First-principles data

tetragonal BaCaTe2 (space group #123) was studied in r2SCAN+D3(BJ), where its calculated E_gap equals 1.92 eV. BAl4As4Sb (space group Imm2) was studied in evGW0@r2SCAN, where its calculated E_gap equals 1.34 eV. Mg2HgZn2S5 (space group R3m) was studied in HSEsol, where its calculated E_gap equals 2.01 eV. Within B3PW91, CsRbLiRhBr6 (space group P3m1) (-1.5% biaxial strain in the (11-20) plane) is found to have a calculated E_gap of 3.22 eV. orthorhombic SeOF2 (space group #29) was studied in HSE06+D3(BJ), where its calculated E_gap equals 5.59 eV. Within r²SCAN, cubic MoSi (space group #198) (at the lattice parameters of VSi) is found to have a calculated E_gap of 0.00 eV. Within HSE, orthorhombic SrSe4 (space group #65) (remark: doubtful: it relaxed to a cell whose proportions differ from the given one's by over 8%) is found to have a calculated E_gap of 0.00 eV. Within r²SCAN, orthorhombic AgAsSe (space group #62) is found to have a calculated E_gap of 0.00 eV. Sc2InAlN4 (space group C2/m) (-1.6% uniaxial strain along [100]) was studied in BEEF-vdW, where its calculated E_gap equals 1.63 eV. Within HLE17, monoclinic HfO2 ((010) in-plane biaxial strain of -2%) is found to have a calculated E_gap of 4.45 eV. Measurements on unstrained HfO2 (monoclinic, P21/c) find a band gap of 5.7 eV. Ca2CN2O (space group R-3m) was studied in MS1, where its calculated E_gap equals 4.21 eV. orthorhombic CdZn3STe3 (space group #38) was studied in GW (G₀W₀@r2SCAN), where its calculated E_gap equals 1.76 eV. orthorhombic ZrV2C2 (space group #71) was studied in HSE, where its calculated E_gap equals 0.00 eV. Within mTASK, tetragonal LiLuOS (space group #129) (at the lattice parameters of LiLaOS) is found to have a calculated E_gap of 4.89 eV. W6GeSi (space group Pm-3) was studied in r²SCAN, where its calculated E_gap equals 0.00 eV. Within HSE, orthorhombic Mg3ZnO4 (space group #44) is found to have a calculated E_gap of 4.22 eV. monoclinic BaP3 (space group #12) ((100) in-plane biaxial strain of +3%) was studied in HSE, where its calculated E_gap equals 1.14 eV. tetragonal Y2FeZnC (space group #123) (under uniaxial strain of +3.6% in the [110] direction) was studied in HSE, where its calculated E_gap equals 0.00 eV. rhombohedral ScCuS2 (space group #166) was studied in HSE, where its calculated E_gap equals 2.33 eV. In experiments on ScCuS2 (P3m1), the band gap is 2.05 eV (powder, diffuse reflection spectroscopy). Within HSE, zincblende AlN (under uniaxial strain of +1.5% in the [111] direction) is found to have a calculated E_gap of 4.56 eV. In experiments on unstrained AlN (zinc blende, F-43m), the band gap is 5.34 eV (indirect). orthorhombic Cs2KNaOI2 (space group #71) was studied in LDA, where its calculated E_gap equals 1.43 eV. Within GW (G₀W₀@HSE06), BeZn3SeTe3 (space group R3m) is found to have a calculated E_gap of 2.40 eV. LuAs2P (space group Pm) (on the lattice of LaAs2P) was studied in HSE (remark: doubtful), where its calculated E_gap equals 0.34 eV. Within HSE12s, trigonal Hf2S3Te (space group #156) is found to have a calculated E_gap of 0.00 eV.